DFT results

We ran DFT (PBE) on orthorhombic OsB2 and found that its incompressibility is 312 GPa. Experiment gives OsB2 (Pmmn) a bulk modulus of 343 GPa (equation of state).
We ran DFT (r2SCAN) on EuOs2B2 in Fddd, orthorhombic and found that its incompressibility is 187 GPa.
When Mo2CrSi6 in I4/mmm, tetragonal is calculated with DFT (r2SCAN), the incompressibility is 217 GPa.
We ran DFT (r2SCAN) on MnP-type PdSi and found that its incompressibility is 163 GPa.
We ran DFT (r2SCAN) on KCaF3 in Pnma, orthorhombic and found that its incompressibility is 53 GPa.
When Cs2Sc2Sn3O10 in C2/m, monoclinic is calculated with DFT (r2SCAN), the incompressibility is 104 GPa.
When Rh2O3(II)-type Al2O3 is calculated with DFT (PBE), the incompressibility is 230 GPa. In the lab, Al2O3 (phase not stated) shows a bulk modulus of 251.2 GPa (adiabatic).
We ran r²SCAN+rVV10 on Cd2SiO4 in Fddd, orthorhombic and found that its incompressibility is 135 GPa. Experimentally, it has a bulk modulus of 119.2 GPa (single crystal, 298 K, single-crystal X-ray diffraction in a diamond-anvil cell to 9.51 GPa).